How well do first-principles methods describe portlandite (Ca(OH)2)?

Bulk modulus
- calculated, RPBE, Reuss's bound, as under hydrostatic pressure: 3.93 GPa
- calculated, HSE06+D3, Reuss's bound, as under hydrostatic pressure: 38.5 GPa
- calculated, DFT (PBEsol): 38.6 GPa
- calculated, MS2, Reuss's bound, as under hydrostatic pressure: 30.2 GPa
- calculated, DFT (PBE): 27.6 GPa
- calculated, BEEF-vdW: 23.8 GPa
- calculated, DFT-LDA: 50.72 GPa
- calculated, r2SCAN+D3, Reuss's bound, as under hydrostatic pressure: 39.2 GPa
- calculated, PBE, Reuss's bound, as under hydrostatic pressure: 21.6 GPa
- calculated, BLYP, Reuss's bound, as under hydrostatic pressure: 13.5 GPa
- calculated, PBE+D3, Reuss's bound, as under hydrostatic pressure: 36.2 GPa
- calculated, DFT (r2SCAN): 38 GPa
- calculated, LAK, Reuss's bound, as under hydrostatic pressure: 40.9 GPa
- calculated, revPBE: 14.5 GPa
- experiment: 32.4 GPa (trigonal portlandite (brucite group), single crystal, Brillouin spectroscopy)
- experiment: 39.6 GPa (trigonal portlandite (brucite group), single crystal, Brillouin spectroscopy)

C44
- calculated, DFT (PBE): 7.6 GPa
- calculated, DFT (PBEsol): 10.5 GPa
- calculated, r2SCAN+D3: 14.9 GPa
- calculated, r2SCAN+D4: 13.9 GPa
- calculated, DFT-LDA: 14.27 GPa
- calculated, revPBE: 4.2 GPa
- calculated, r2SCANh: 12.3 GPa
- calculated, PBE0: 8.8 GPa
- calculated, r2SCAN0: 11.8 GPa
- calculated, RPBE: 3.8 GPa
- calculated, revTPSS: 9.1 GPa
- calculated, DFT (r2SCAN): 11.9 GPa
- calculated, LAK: 15.9 GPa
- calculated, rev-vdW-DF2: 12.6 GPa
- experiment: 11.4 GPa (single crystal, Brillouin scattering)
- experiment: 12 GPa (single crystal, Brillouin scattering)

C11
- calculated, vdW-DF-cx: 106 GPa
- calculated, DFT (PBEsol): 107 GPa
- calculated, HSEsol: 111 GPa
- calculated, DFT (PBE): 96.7 GPa
- calculated, rVV10: 107 GPa
- calculated, B3LYP: 99.2 GPa
- calculated, revPBE: 82.6 GPa
- calculated, r2SCAN+rVV10: 113 GPa
- calculated, HSE06+D3: 113 GPa
- calculated, PBE0: 103 GPa
- calculated, DFT-LDA: 120.1 GPa
- calculated, PBE+D3: 106 GPa
- calculated, SCAN: 123 GPa
- calculated, DFT (r2SCAN): 108 GPa
- experiment: 102 GPa (single crystal, Brillouin scattering)

C13
- calculated, AM05: 6 GPa
- calculated, rev-vdW-DF2: 11.6 GPa
- calculated, r2SCAN+D3: 15.7 GPa
- calculated, PBE0: 5.4 GPa
- calculated, DFT-LDA: 20.9 GPa
- calculated, PBE+D3: 13.6 GPa
- calculated, optB86b-vdW: 13.3 GPa
- calculated, vdW-DF-cx: 12.1 GPa
- calculated, DFT (r2SCAN): 12.1 GPa
- calculated, r2SCAN0: 10.5 GPa
- calculated, HSE06+D3: 14.4 GPa
- calculated, DFT (PBEsol): 12.1 GPa
- calculated, DFT (PBE): 5.4 GPa
- calculated, vdW-DF2: 10.4 GPa
- experiment: 8.9 GPa (single crystal, Brillouin scattering)
- experiment: 8.4 GPa (portlandite, single crystal, Brillouin spectroscopy)

C33
- calculated, r2SCANh: 43.5 GPa
- calculated, DFT (r2SCAN): 45.4 GPa
- calculated, r2SCAN+rVV10: 54.9 GPa
- calculated, PBE0: 28.2 GPa
- calculated, DFT (PBE): 28 GPa
- calculated, BEEF-vdW: 20.8 GPa
- calculated, DFT-LDA: 70.99 GPa
- calculated, SCAN: 57.3 GPa
- calculated, vdW-DF-cx: 46.5 GPa
- calculated, revPBE+D3: 56 GPa
- calculated, B3LYP: 20.6 GPa
- calculated, DFT (PBEsol): 48.8 GPa
- calculated, revPBE: 5.3 GPa
- calculated, HSE06+D3: 54.6 GPa
- experiment: 35.4 GPa (single crystal, Brillouin scattering)

Shear modulus
- calculated, PBE0: 19.1 GPa
- calculated, SCAN: 33.1 GPa
- calculated, LAK: 26 GPa
- calculated, DFT (PBEsol): 21.3 GPa
- calculated, HSEsol: 21.9 GPa
- calculated, DFT (PBE): 17.5 GPa
- calculated, BEEF-vdW: 16.9 GPa
- calculated, r2SCANh: 22.8 GPa
- calculated, AM05: 18.3 GPa
- calculated, r2SCAN0: 22.6 GPa
- calculated, vdW-DF-cx: 22.8 GPa
- calculated, vdW-DF2: 20.4 GPa
- calculated, DFT-LDA: 25.56 GPa
- calculated, DFT (r2SCAN): 22.8 GPa
- experiment: 20.9 GPa (single crystal, Brillouin scattering)
- experiment: 21.2 GPa (single crystal, Brillouin scattering)